First-principles data

Task: estimate the DFT-PBEsol result for stannite-type ZnCu2GeTe4 (ε_[001] = -1.5%, uniaxial).
Answer: a 6.025 Å, lattice parameter c 11.68 Å, crystal density 6.077 g/cc, mean distance to the closest neighbouring atom 2.553 Å, d_min(Te–first shell) 2.523 Å and longest Te bond length in the first coordination shell 2.645 Å
When unstrained ZnCu2GeTe4 (I-42m) is measured, a = 5.954 Å (reported as stannite, Cu/Zn disorder likely, X-ray diffraction). When unstrained ZnCu2GeTe4 (stannite, I-42m) is measured, the density is 6.067 g/cm³ (300 K, X-ray).

Q: What does DFT-PBEsol give for Ge2SiN4 [#6] (+1% (001) biaxial strain)?
A: The a is 7.983 Å, the lattice parameter b is 3.053 Å, the lattice parameter c is 7.881 Å, the crystal density is 4.599 g/cc, the mean distance to the closest neighbouring atom is 1.791 Å and the d_min(N–first shell) is 1.738 Å.

Task: estimate the DFT-r2SCAN result for CsHgBr3 [Pm-3m] (-3% uniaxial strain along [111]).
Answer: a 5.595 Å, crystal density 5.439 g/cc, mean distance to the closest neighbouring atom 3.019 Å, d_min(Hg–first shell) 2.798 Å, longest Hg bond length in the first coordination shell 2.798 Å and average transverse strain 1.094 %
Experiment gives unstrained CsHgBr3 (perovskite, Pm-3m) a = 5.77 Å.

Q: What does DFT-r2SCAN give for ordered In2Te2.5S0.5 [#8]?
A: The a is 7.678 Å, the lattice parameter b is 13.04 Å, the lattice parameter c is 7.652 Å, the crystal density is 5.209 g/cc, the mean distance to the closest neighbouring atom is 2.679 Å and the β angle of the conventional unit cell is 110.0 degrees.

Task: estimate the DFT-PBEsol result for ordered Hf0.5Zr0.25Ti0.25O2 [#65].
Answer: a 6.737 Å, lattice parameter b 6.739 Å, lattice parameter c 6.303 Å, crystal density 7.243 g/cc, mean distance to the closest neighbouring atom 2.015 Å and d_min(Zr–first shell) 2.070 Å

Q: What does DFT-PBEsol give for ordered Ba0.5Sr0.5TiO3 [#38]?
A: The a is 7.838 Å, the lattice parameter b is 5.579 Å, the lattice parameter c is 5.592 Å, the crystal density is 5.659 g/cc, the mean distance to the closest neighbouring atom is 2.062 Å and the d_min(O–first shell) is 1.881 Å.

Task: estimate the DFT (LDA) result for VHfO4 [#26] (ε_[001] = -0.5%, uniaxial).
Answer: a 3.807 Å, lattice parameter b 9.077 Å, lattice parameter c 5.798 Å, crystal density 4.864 g/cc, mean distance to the closest neighbouring atom 1.854 Å and d_min(Hf–first shell) 1.905 Å

Q: What does DFT-PBEsol give for orthorhombic magnesium silicon nitride (+3% (010) biaxial strain)?
A: The a is 5.435 Å, the lattice parameter b is 6.320 Å, the lattice parameter c is 5.144 Å, the crystal density is 3.023 g/cc, the mean distance to the closest neighbouring atom is 1.840 Å and the d_min(Mg–first shell) is 2.085 Å.
In experiments on MgSiN2 (Pna21), a = 5.272, b = 6.473, c = 4.986 Å (300 K, time-of-flight neutron powder diffraction, on the paper's own axes). In experiments on unstrained MgSiN2 (Pna21), the density is 3140 kg/m³ (ceramic, 300 K).

Q: What does DFT-PBEsol give for R-phase bismuth ferrite (-0.75% (0001) biaxial strain)?
A: The a is 5.503 Å, the lattice parameter c is 13.73 Å, the crystal density is 8.658 g/cc, the mean distance to the closest neighbouring atom is 2.006 Å, the d_min(Bi–first shell) is 2.310 Å and the longest Bi bond length in the first coordination shell is 2.424 Å.
As measured, unstrained BiFeO3 (R3c) has a density of 8.4 g/cm³. As measured, unstrained BiFeO3 (rhombohedrally distorted perovskite, R3c) has a = 5.579, c = 13.869 Å (hexagonal setting, X-ray diffraction).

Q: What does DFT-PBEsol give for AgCo2 [#139] (-3.6% (001) biaxial strain)?
A: The a is 2.574 Å, the lattice parameter c is 11.12 Å, the crystal density is 10.18 g/cc, the mean distance to the closest neighbouring atom is 2.419 Å, the d_min(Co–first shell) is 2.341 Å and the longest Co bond length in the first coordination shell is 2.341 Å.

Q: What does DFT-PBEsol give for Zn2CaSb2 [#164]?
A: The a is 4.418 Å, the lattice parameter c is 7.341 Å, the crystal density is 5.545 g/cc and the mean distance to the closest neighbouring atom is 2.775 Å.
In experiments on Zn2CaSb2 (P-3m1), a = 4.441, c = 7.464 Å (diffraction).

Q: What does DFT-r2SCAN give for MoB-type tungsten monoboride (-1.6% (001) biaxial strain)?
A: The a is 3.082 Å, the lattice parameter c is 17.15 Å, the crystal density is 15.87 g/cc, the mean distance to the closest neighbouring atom is 2.078 Å, the d_min(W–first shell) is 2.291 Å and the longest W bond length in the first coordination shell is 2.531 Å.
As measured, unstrained WB (α, tetragonal, I41/amd) has a density of 16 g/cm³ (theoretical density). As measured, unstrained WB (α-MoB type, tetragonal, I41/amd) has a = 3.115, c = 16.92 Å.